{"formula": "BaO", "sg": "P4/nmm", "case": "on the lattice of PbO", "xc": "optB88-vdW", "mean electron mass [m_e]": 0.38, "observed": "unstrained BaO (phase not stated): electron mass = 0.86 m_e (500 to 700 K, polaron, Hall mobility)"}
{"formula": "orthorhombic mercuric oxide", "xc": "r²SCAN+D3(BJ)", "volume [Å³/atom]": 16, "observed": "volume = 16.07 Å³/atom (diffraction)"}
{"formula": "Sn4S7Se", "sg": "P3m1", "case": "+2.4% biaxial strain in the (0001) plane", "xc": "PBE+D3(BJ)", "volume [Å³/atom]": 23}
{"formula": "NbWCo6", "sg": "No. 187", "case": "FM state", "xc": "LDA", "remark": "doubtful: the smearing may have much effect on the result", "net moment [μB/atom]": 0.0}
{"formula": "In3GaSe3S", "sg": "No. 156", "case": "under biaxial strain of +1% in the (0001) plane, other dimensions fixed", "xc": "PBE+D3(BJ)", "energy relative to the unstrained cell [meV/atom]": 1.529, "mean in-plane stress, positive in tension [GPa]": 0.919}
{"formula": "InGaS2", "case": "ultrathin sheet", "xc": "r²SCAN", "mean electron mass [m_e]": 0.23}
{"formula": "Nb2TiRe", "sg": "No. 10", "xc": "PW91", "density of states within about 0.2 eV of the Fermi level [states/eV per atom]": 1.061}
{"formula": "CaPb9Co2", "sg": "No. 191", "case": "constrained to the CaMg9Co2 lattice", "xc": "PBE", "density of states within about 0.4 eV of the Fermi level [states/eV per atom]": 0.706}
{"formula": "FeCoNi", "sg": "I4mm", "case": "+2% biaxial strain in the (100) plane", "xc": "LDA", "density of states within about 0.2 eV of the Fermi level [states/eV per atom]": 1.239, "mean Fermi velocity [10⁵ m/s]": 2.462, "spin polarisation near the Fermi level [%]": -65.76, "largest spin moment on one atom [μB]": 2.502}
{"formula": "Ti5Al2C3", "sg": "No. 166", "case": "+1% [0001] uniaxial strain", "xc": "PBEsol", "density of states within about 0.2 eV of the Fermi level [states/eV per atom]": 0.320}
{"formula": "InGaTe2", "case": "ultrathin sheet", "xc": "HSE06", "calculated smallest direct gap [eV]": 2.176}
{"formula": "Y3Al2InN6", "sg": "No. 157", "xc": "rev-vdW-DF2", "energy of formation [eV/atom]": -1.3}